First-principles data

rev-vdW-DF2 predicts that CuNCO in Cmcm, no. 63 has a B_0 of 22 GPa.

HSE06 gives GaAlB2As3P in Pm, no. 6 an enthalpy of formation of -0.2 eV per atom.

LAK gives Al2O3 in R3m an enthalpy of formation of -3.2 eV per atom. Measurements on Al2O3 (phase not stated) find a formation enthalpy of -1669.8 kJ/mol (298 K).

SevenNet-0 (machine-learned potential) predicts that CdHg3Se4 in Pm-3m, no. 221 has a cell volume per atom of 25 A^3/atom.

r²SCAN gives Ag2HgSnS2Se2 in C2 an enthalpy of formation of -0.3 eV per atom.

BEEF-vdW predicts that Mg4Cu2In in R-3m, no. 166 has a density of states within about 0.2 eV of the Fermi energy of 0.363 states/eV per atom.

r²SCAN predicts that AlB2N3 in Imm2 (-0.5% uniaxial strain along [010]) (remark: without LO-TO splitting) has a highest optical phonon frequency at Γ of 959 cm⁻¹.

r²SCAN gives CsNa2LaI6 in R3, no. 146 a lattice parameter a of 8.337 angstrom, a unit-cell edge length c of 22.80 angstrom, a density ρ of 3.918 g/cc, an average nearest-neighbor distance of 3.256 angstrom and a mean bond length at the Na site for 6-fold coordination of 3.252 angstrom.

HSE06 predicts that YInO3 in Pnma, no. 62 (under 4.5 GPa pressure) has a cell volume per atom of 13 A^3/atom. Measurements on YInO3 (P63cm) at ambient pressure find a volume of 13.86 Å³/atom (diffraction).

PBEsol gives WFe2Ni in I4/mmm, no. 139 an enthalpy of formation of 0.0 eV per atom.

r²SCAN predicts that CuInSnS4 in I-4, no. 82 has a cell volume per atom of 24 A^3/atom.

PBEsol gives Fr2BaPbF6 in R3 a shear sound speed (polycrystalline) of 1.209 km/s and a Debye temperature from elastic constants of 141.8 K.